DFT results

Formula  Space group  System  Functional  Remark  Result  experiment
CaFe$_{4}$Sb$_{12}$ skutterudite  -  -  RPBE  doubtful  DOS near E$_{F}$ (about ±0.4 eV) 0.511 states/eV per atom; degree of spin polarisation around E$_{F}$ -68.89 %  -
MnFePtNi9  Amm2  -  GGA-PBEsol  -  DOS near E$_{F}$ (about ±0.4 eV) 1.169 states/eV per atom; degree of spin polarisation around E$_{F}$ -33.90 %; maximum local spin moment 3.194 μB  -
Ag$_{4}$C$_{2}$N$_{3}$F$_{3}$  P$\bar{6}$2m  -  PBE+D3(BJ)  -  DOS near E$_{F}$ (about ±0.4 eV) 0.451 states/eV per atom  -
Ag2Tl2AsCl  Pmn21  -  GGA-PBE  -  DOS near E$_{F}$ (about ±0.4 eV) 0.131 states/eV per atom  -
HfNbSi$_{2}$C$_{4}$  P3m1  +1.5% uniaxial strain along [0001]  GGA-PBEsol  -  DOS near E$_{F}$ (about ±0.4 eV) 0.269 states/eV per atom; E$_{strained}$ − E$_{unstrained}$ 1.875 meV per atom; σ$_{uniaxial}$ (tensile > 0) 3.600 GPa  -
AlZrTaC$_{3}$  C2/c  -  GGA-PBE  -  DOS near E$_{F}$ (about ±0.4 eV) 0.201 states/eV per atom; energy per atom referenced to the Imm2 atomic arrangement 6.894 meV per atom  -
cubic nickel(II) chromite  -  -2.25% uniaxial strain along [001], other dimensions held  BLYP  -  DOS near E$_{F}$ (about ±0.4 eV) 0.474 states/eV per atom; degree of spin polarisation around E$_{F}$ 97.28 %; maximum local spin moment 2.609 μB  unstrained NiCr2O4 (Fddd): ordered moment 1.83 μB (for Ni, 2 K, neutron powder diffraction)
WNb$_{3}$Se$_{7}$Te  P3m1  +0.75% biaxial strain in the (0001) plane  PBE+D3(BJ)  doubtful  DOS near E$_{F}$ (about ±0.4 eV) 0.593 states/eV per atom  -
Pb$_{6}$C$_{5}$Ge  P3m1  at 4.5 GPa  AM05  doubtful  DOS near E$_{F}$ (about ±0.4 eV) 0.193 states/eV per atom  -
YScV2Si4S4  I4mm  +0.8% biaxial strain in the (001) plane  GGA-PBEsol  -  DOS near E$_{F}$ (about ±0.4 eV) 0.452 states/eV per atom; E$_{strained}$ − E$_{unstrained}$ 1.566 meV per atom; direction-averaged in-plane stress σ$_{ip}$ (positive for tension) 2.123 GPa  -
SrCa$_{3}$Si$_{8}$  C222  -3.6% uniaxial strain along [010]  GGA-PBEsol  -  DOS near E$_{F}$ (about ±0.4 eV) 0.295 states/eV per atom; σ$_{uniaxial}$ (tensile > 0) -5.443 GPa  -
CoPtSSe  P-6m2  -  r²SCAN  not the ground state  DOS near E$_{F}$ (about ±0.4 eV) 0.550 states/eV per atom; degree of spin polarisation around E$_{F}$ -6.45 %; maximum local spin moment 1.620 μB  -
NbV$_{2}$WSi$_{8}$  Pmmm  -  r²SCAN  -  DOS near E$_{F}$ (about ±0.4 eV) 0.318 states/eV per atom  -
PtNi$_{7}$Si$_{8}$  Cm  -1.5% uniaxial strain along [010]  GGA-PBE  -  DOS near E$_{F}$ (about ±0.4 eV) 0.304 states/eV per atom; σ$_{uniaxial}$ (tensile > 0) -1.234 GPa  -
WGeSi  Amm2  +1% uniaxial strain along [010]  AM05  doubtful  DOS near E$_{F}$ (about ±0.4 eV) 0.177 states/eV per atom  -
HfMo5N6  P-6m2  -  LDA (VWN)  -  DOS near E$_{F}$ (about ±0.4 eV) 0.619 states/eV per atom  -
Pd$_{2}$Se$_{3}$S  P2$_{1}$  +0.5% uniaxial strain along [010]  LDA  doubtful  DOS near E$_{F}$ (about ±0.4 eV) 0.259 states/eV per atom  -
W3Mo3Co7  R3m  -  r²SCAN  -  DOS near E$_{F}$ (about ±0.4 eV) 1.039 states/eV per atom; degree of spin polarisation around E$_{F}$ -22.55 %; maximum local spin moment 1.870 μB  -
Al6N5P  P3m1  +2% biaxial strain in the (0001) plane  GGA-PBEsol  -  DOS near E$_{F}$ (about ±0.4 eV) 0.049 states/eV per atom; direction-averaged in-plane stress σ$_{ip}$ (positive for tension) 5.791 GPa  -
VCoNiSi3  R3m  +3.6% uniaxial strain along [0001], other dimensions held  r²SCAN  -  DOS near E$_{F}$ (about ±0.4 eV) 0.492 states/eV per atom; E$_{strained}$ − E$_{unstrained}$ 16.62 meV per atom; σ$_{uniaxial}$ (tensile > 0) 10.91 GPa  -
Ni$_{8}$In$_{3}$Bi  P$\bar{6}$m2  at 6 GPa  r²SCAN  -  DOS near E$_{F}$ (about ±0.4 eV) 0.662 states/eV per atom  -
HfTaMoC$_{3}$  C2/c  -  revTPSS  -  DOS near E$_{F}$ (about ±0.4 eV) 0.393 states/eV per atom  -
LuMn$_{4}$Al$_{8}$  I4/mmm  at 8 GPa  GGA-PBE  -  DOS near E$_{F}$ (about ±0.4 eV) 0.599 states/eV per atom  -
Fe$_{7}$Co$_{5}$Ni$_{2}$  P2/m  +2% uniaxial strain along [001]  GGA-PBEsol  -  DOS near E$_{F}$ (about ±0.4 eV) 0.890 states/eV per atom; degree of spin polarisation around E$_{F}$ -63.44 %; maximum local spin moment 2.684 μB; E$_{strained}$ − E$_{unstrained}$ 1.049 meV per atom; σ$_{uniaxial}$ (tensile > 0) 1.585 GPa  -